DFT results

[DFT-PBEsol] Zr2CSb (space group P63/mmc, hexagonal): density of states within about 0.2 eV of the Fermi level = 0.499 states/eV per atom
[PET-OMAD-S (machine-learned potential)] TaZr3Mo3Al (space group R3): bulk modulus = 149 GPa
[DFT-r2SCAN] intermetallic RhIn2 (space group Cmc21, orthorhombic), -1.5% uniaxial strain along [001] (remark: without LO-TO splitting): highest zone-center phonon frequency = 225 cm-1
[AM05] FeB (iron boride) (space group Cmcm, orthorhombic), +2.4% biaxial strain in the (001) plane: density of states within about 0.2 eV of the Fermi level = 0.764 states/eV per atom, mean Fermi velocity = 2.783 10⁵ m/s, spin polarisation near the Fermi level = -43.07 %, largest spin moment on one atom = 1.327 μB, energy relative to the unstrained cell = 8.253 meV/atom, mean in-plane stress, positive in tension = 7.734 GPa; vs experiment: unstrained FeB (Pnma): ordered moment = 1.1 μB (for Fe, 4 K, magnetisation)
[SevenNet-l3i5 (machine-learned potential)] ZnBeGe2Sb4 (space group I-4, tetragonal): shear modulus (Hill average) = 13.77 GPa, Young's modulus (Hill average) = 36.97 GPa, elastic constant C11 = 50.73 GPa, elastic constant C12 = 33.75 GPa, elastic constant C13 = 32.20 GPa, elastic constant C33 = 53.65 GPa
[DFT (LDA)] intermetallic AuIn2 (space group Fm-3m, cubic), -1.6% uniaxial strain along [111]: density of states within about 0.2 eV of the Fermi level = 0.342 states/eV per atom, mean Fermi velocity = 11.57 10⁵ m/s
[r2SCAN+rVV10] BiSbSe3 (space group Pmn21, orthorhombic): mean electron effective mass = 0.34 m_e
[DFT-r2SCAN] V2CoSi2 (space group Immm): lowest optical phonon at the zone centre (negative if imaginary) = 100.3 cm⁻¹
[MACE-MPA-0 (machine-learned potential)] HfZr2B6 (space group P6/mmm): lowest optical phonon at the zone centre (negative if imaginary) = 178.3 cm⁻¹
[DFT-HSE06] stannite SnCdAg2S4, on the lattice of Ag2ZnSnS4: theoretical smallest direct gap = 1.427 eV
[BEEF-vdW] 1T-HfS2 (space group P-3m1), -1.5% uniaxial strain along [11-20]: volume = 23.9 Å³/atom
[DFT-r2SCAN] TlAlS2 (space group I-4m2), on the lattice of KAlS2: mean distance to the nearest neighbour = 2.525 Å, mean distance from the Tl site to its 16 nearest neighbours = 3.520 Å
[PBE0-1/3] P2Te5 (space group Fdd2, orthorhombic): theoretical smallest direct gap = 2.462 eV
[MACE-MPA-0 (machine-learned potential)] Pb4CdSTe4 (space group R-3m), +1% uniaxial strain along [1-100]: lowest optical phonon at the zone centre (negative if imaginary) = 18.54 cm⁻¹
[r2SCAN+D3(BJ)] ZrSnS2Te2 (space group P3m1), -1.5% uniaxial strain along [11-20]: volume = 27.2 Å³/atom
[vdW-DF] Ag2CoSnS4 (silver cobalt tin sulfide) (space group I-42m, tetragonal): largest spin moment on one atom = 2.251 μB
[PBEsol+D3] cubic HgTe (space group F-43m, cubic), +2% uniaxial strain along [111]: volume = 33.6 Å³/atom; vs experiment: unstrained HgTe (F-43m): volume = 33.70 Å³/atom (diffraction)
[DFT-r2SCAN] intermetallic Ba5In (space group P4/mmm, tetragonal), -2.4% biaxial strain in the (100) plane: lowest optical phonon at the zone centre (negative if imaginary) = 19.42 cm⁻¹
[DFT (LDA)] Ca2LaNbO6 (calcium lanthanum niobium oxide) (space group R3, rhombohedral): theoretical smallest direct gap = 3.879 eV
[DFT-r2SCAN] HgAg2GeS3Te (space group Cm, monoclinic), +1.5% biaxial strain in the (001) plane: theoretical band gap = 0.19 eV
[DFT-HSE06] Ta3Ru4Cu (space group Pmmm): elastic Debye temperature = 385.1 K
[GFN1-xTB (tight binding)] InGa2As3 (indium gallium arsenide) (space group C222, orthorhombic): volume = 24.4 Å³/atom
[DFT-HSE06] CaZnSi (space group I41md): volume = 21.6 Å³/atom
[DFT-PBEsol] intermetallic Pd4InGaAl4 (space group C2/m, monoclinic): density of states within about 0.2 eV of the Fermi level = 0.257 states/eV per atom
[DFT (LDA)] hcp Co, +1.5% shear strain between [1-100] and [0001] (remark: without LO-TO splitting): highest zone-center phonon frequency = 278 cm-1
[OFR2] intermetallic TaNbCo4Al6 (space group I4/mmm, tetragonal): density of states within about 0.4 eV of the Fermi level = 0.510 states/eV per atom
[DFT-r2SCAN] SnSi3 (tin silicide) (space group Cm, monoclinic): volume = 23.5 Å³/atom
[r2SCAN+rVV10] MgCu2HfTe4 (magnesium copper hafnium telluride) (space group I-42m, tetragonal): mean electron effective mass = 0.44 m_e
[DFT-r2SCAN] TiNiGe (titanium nickel germanide) (space group Pnma, orthorhombic), +0.75% biaxial strain in the (001) plane (remark: without LO-TO splitting): highest zone-center phonon frequency = 306 cm-1
[DFT (LDA)] La2CoSn (space group R3m): density of states within about 0.2 eV of the Fermi level = 0.882 states/eV per atom, mean Fermi velocity = 2.533 10⁵ m/s
[PBE0] AuYSrSTe2 (space group Cmcm, orthorhombic), on the lattice of SrLaAuSTe2: theoretical band gap = 2.21 eV
[HISS] InKC2O6 (space group R-3, rhombohedral): theoretical band gap = 6.61 eV